In4Ga3P6As [R3m], Ge substituting for P (site 1 of 6), 1 in 18 by r2SCAN meta-GGA (remark: doubtful: the moment doesn't fit the electron count, so bands are partly filled on this k-mesh) => computed maximum gap around the Fermi energy 0.528 eV, computed occupied-unoccupied gap 0.000 eV
Ba₂As₅P [Cm] by mBEEF => ΔEf -0.76 eV per atom
Ga₂Zr₂Hf(100) surface [P4/mbm], t_film = 3.6 Å by DFT (PBEsol) => computed band gap 0.00 eV
Ni₅Pd₂Fe [Pbam], neutral Fe monovacancy (V(Fe)), vs. pure elements, 32 atoms/cell by DFT (PBEsol) => defect formation enthalpy ΔHf 1.76 eV
ZnHg₄Se₂Te₃ [Imm2] by DFT (PBEsol) => a-axis lattice constant 4.432 Å, length of lattice vector b 4.455 Å, unit-cell parameter c 31.16 Å
delta-WN [P-6m2] by r2SCAN meta-GGA => a-axis lattice constant 2.850 Å, unit-cell parameter c 2.894 Å [measured: a = 2.893, c = 2.826 Å (hexagonal, WC type (Bh), possibly oxygen-containing)]
ZnCaBa [C2/m] by DFT (PBEsol) (remark: without LO-TO splitting) => highest phonon wavenumber at q = 0 (without LO–TO splitting) 171 cm^-1
ZnMgS₂(010) surface [Pmc2₁], t_film = 6.8 Å by HSE06 hybrid DFT => mean NN distance 2.340 Å, z_max − z_min of the slab's atomic positions 4.877 Å, shortest interatomic distance 2.319 Å
In2GaAl3Sb6 [Pm], neutral Ga-on-In antisite (site 1 of 2), 24-atom cell by DD-RSH-CAM => computed maximum gap around the Fermi energy 0.939 eV, computed occupied-unoccupied gap 0.939 eV
Pb₃O₄ [Pbam], Lu at the Pb position (Lu(Pb)) (site 2 of 2), substituted fraction x = 1/12 by HSE06 hybrid DFT => computed maximum gap around the Fermi energy 1.282 eV, computed occupied-unoccupied gap 0.000 eV [measured: undoped Pb3O4 (red lead, P42/mbc): band gap 2.14 eV]
WNiO₄ [P2/c], Pd at the Ni position (Pd(Ni)), 12.5% Pd doping by HISS (remark: not the ground state) => computed maximum gap around the Fermi energy 4.000 eV, computed occupied-unoccupied gap 4.000 eV, M_tot per cell 12 μ_B, highest spin magnetic moment among all atomic sites 1.787 μ_B [measured: undoped WNiO4 (monoclinic wolframite, P2/c): band gap 3.0 eV (powder, 300 K, optical absorption)]
TaMo2CN2 [P-6m2], (11-20) surface, 8.7 Å film by HISS => computed band gap 0.00 eV
Mo₂TiSi₂C₅ [P3m1], In at the Si position (In(Si)) (site 1 of 2), substituted fraction x = 1/8 by DFT-LDA (remark: doubtful: it includes the strain energy of another functional's geometry) => ΔE_sub 2.76 eV
Ca2PdIn [P4/mmm], neutral H interstitial, 32-atom cell, from the pure elements by DFT (PBEsol) => defect formation enthalpy ΔHf -0.50 eV
Cu₇Pt₅ [C2/m], neutral Pt monovacancy (V(Pt)) (site 2 of 3), in the platinum-rich limit, using a cell of 36 atoms by DFT (PBEsol) => defect formation enthalpy ΔHf 1.63 eV
Pt₂HfMgSb₂ [I-42d] by r2SCAN meta-GGA => atomic volume 21.2 A^3/atom